Computed values

formula	symmetry	system	functional	remark	result	experiment
PbZn5Se2Te4	P3m1, #156	-	r²SCAN	-	hole mass (harmonic mean over directions) 0.339 m_e	-
Na2LiAg3C6	R32, #155	-	HSE	doubtful: two programs disagree under PBEsol	calculated smallest direct gap 3.647 eV; median energy of the optical transitions 7.564 eV	-
Gd3SbO3	C2/m	at 10 GPa	GGA-PBEsol	not the ground state	largest spin moment on one atom 6.817 μB	-
Ni2AuCuIn2	P-6m2, #187	-	HSE	-	density of states within about 0.2 eV of the Fermi level 0.373 states/eV per atom	-
BeCdHgTe3	Cm, #8	-	GGA-PBEsol	-	formation energy -0.26 eV per atom	-
AgC4As3	Ima2, #46	-	rev-vdW-DF2	-	volume 17.7 Å³ per atom	-
MgLuPd4In2	R-3m	+1.5% uniaxial strain along [0001]	LDA (VWN)	-	calculated band gap 0.00 eV	-
tantalum diselenide	Fmm2, #42	+2% biaxial strain in the (010) plane	HSEsol+SOC	-	calculated band gap 0.00 eV	unstrained TaSe2 (P63/mmc): band gap = 0 eV (a metal, no gap)
YLuSi2O7	C2	-	MACE-MPA-0 (machine-learned potential)	-	bulk modulus 142 GPa	-
ordered PbHgS0.5Te1.5	P3m1, #156	-	TPSSh	-	volume 38.1 Å³ per atom	-
Fe5GaAl2	P4/mmm, #123	-	GGA-PBEsol	-	magnetic moment 0.55 μB per atom	-
FePt2Ag	P4/mmm	on the lattice of FePt2Zn	GGA-PBEsol	-	magnetic moment 0.88 μB per atom	-
In5AlP4Sb2	Pmm2	-	PET-OMat-S (machine-learned potential)	-	bulk modulus 51 GPa	-
Cs6OSe2	P-3m1, #164	-	GGA-PBEsol	-	electron effective mass 0.30 electron masses	-
PbCd4Se5	Imm2, #44	-3% uniaxial strain along [001]	GGA-PBEsol	-	volume 29.9 Å³ per atom	-
Cs2BaPb2Te4	C2/m, #12	+2.4% shear strain between [001] and [010]	HSE	-	electron effective mass 0.30 electron masses	-